crystal; symmetry; system; method; remark; result; measured
L12 AuCu3; -; uniaxially strained by +3% along [001]; DFT (PBE); -; calculated band gap 0.00 eV; unstrained AuCu3 (Pm-3m): band gap 0 eV (a metal, no gap)
Ti2Pt2SiGe; P-4m2; -3.6% uniaxial strain along [100], other dimensions held; DFT (r2SCAN); -; lowest optical phonon at the zone centre (negative if imaginary) 117.2 cm⁻¹; -
PbSnSe3; -; two-dimensional (2D) nanosheet; DFT (PBE); -; density of states within about 0.2 eV of the Fermi level 0.331 states/eV per atom; -
ordered Hf0.25Ti0.75O2; C2/m; -; DFT (PBE); doubtful; electron effective mass 0.98 m_e; -
Sn2BiTaO6; P4/mmm; -; DFT (PBEsol); -; lowest optical phonon at the zone centre (negative if imaginary) -223.6 cm⁻¹; -
PbSn2Se3; P-3m1; uniaxially strained by -3% along [0001]; SevenNet-l3i5 (machine-learned potential); -; lowest optical phonon at the zone centre (negative if imaginary) -26.52 cm⁻¹; -
Ti; Fm-3m; -; SevenNet-l3i5 (machine-learned potential); -; "longitudinal speed of sound in a polycrystal 5.149 km/s; transverse speed of sound in a polycrystal 1.333 km/s; elastic Debye temperature 175.0 K"; Ti (P63/mmc): longitudinal speed of sound 6.07 km/s (polycrystal, 295 K), transverse speed of sound 3.12 km/s, Debye temperature 420 K (low-temperature value)
Mg7ZnO8; P2/m; -; DFT (r2SCAN); -; calculated smallest direct gap 4.382 eV; -
CrMoN2; P4/mmm; -; WC; -; "density of states within about 0.2 eV of the Fermi level 0.743 states/eV per atom; mean Fermi velocity 3.659 10⁵ m/s; spin polarisation near the Fermi level 10.41 %; largest spin moment on one atom 2.184 μB"; -
HfZr2TiSi4; Pm; -1% uniaxial strain along [001]; DFT (PBE); -; "longest distance from Hf to its first shell of neighbours 2.887 Å; mean transverse strain 0.228 %"; -
Co2NiSi6; I4/mmm; -2% biaxial strain in the (001) plane; DFT (PBEsol); -; volume 12.4 Å³/atom; -
ZnGeN2; R3m; +2% [0001] uniaxial strain, lateral dimensions fixed; DFT (PBE); -; "energy relative to the unstrained cell 4.105 meV/atom; uniaxial stress, positive in tension 5.303 GPa"; -
Ge2BiSb3Te8; Pm; -0.8% biaxial strain in the (001) plane; rev-vdW-DF2; -; "energy relative to the unstrained cell 1.001 meV/atom; mean in-plane stress, positive in tension -0.576 GPa"; -
LiMgPdCd; F-43m; -; DFT (PBE); -; "density of states within about 0.2 eV of the Fermi level 0.371 states/eV per atom; mean Fermi velocity 9.292 10⁵ m/s; shear modulus (Hill average) 23.35 GPa; Young's modulus (Hill average) 62.70 GPa; elastic constant C11 77.00 GPa; elastic constant C12 61.06 GPa"; -
MoN; C2/m; -; rev-vdW-DF2; doubtful: the average over energy may be far from the value at the Fermi level itself, and can even change the other way; density of states within about 0.2 eV of the Fermi level 0.492 states/eV per atom; -
BaPbLaPO6; F-43m; (001) in-plane biaxial strain of +1%; CHGNet 0.3.0 (machine-learned potential); -; volume 14.2 Å³/atom; -
ordered GaTe0.25Se0.75; P3m1; uniaxially strained by -0.5% along [0001]; DFT (PBEsol); -; hole mass (harmonic mean over directions) 0.111 m_e; -
B2NP; P-6m2; at 1 GPa; GFN1-xTB (tight binding); doubtful: it relaxed to a cell whose proportions differ from the given one's by over 8%; hole mass (harmonic mean over directions) 0.206 m_e; -
quartz (SiO2); P3221; (0001) in-plane biaxial strain of +1.2%; DFT (PBEsol); -; electron effective mass 0.50 m_e; SiO2 (amorphous): electron mass 0.5 m_e (film, tunnelling effective mass, thermally grown thin oxide, Fowler-Nordheim tunnelling)
Er2Mn3Sb3O14; C2/m; -; PBE+U; -; formation energy -2.48 eV/atom; -
SnS2O6; Pa-3; -; DFT (r2SCAN); -; calculated band gap 2.98 eV; -
SnZnSe2; P-6m2; -; rVV10; -; volume 31.1 Å³/atom; -
ordered Sn0.125Si0.875; I-42m; -; DFT (LDA); -; "elastic constant C33 138.5 GPa; elastic constant C44 66.59 GPa; Poisson's ratio (Hill average) 0.234; Vickers hardness (empirical estimate) 8.285 GPa; longitudinal speed of sound in a polycrystal 7.190 km/s; transverse speed of sound in a polycrystal 4.239 km/s"; -
zincblende Si0.5Sn0.5; -; -; DFT (r2SCAN); doubtful: it includes the strain energy of another functional's geometry; energy relative to the R3m structure -3.06 meV/atom; -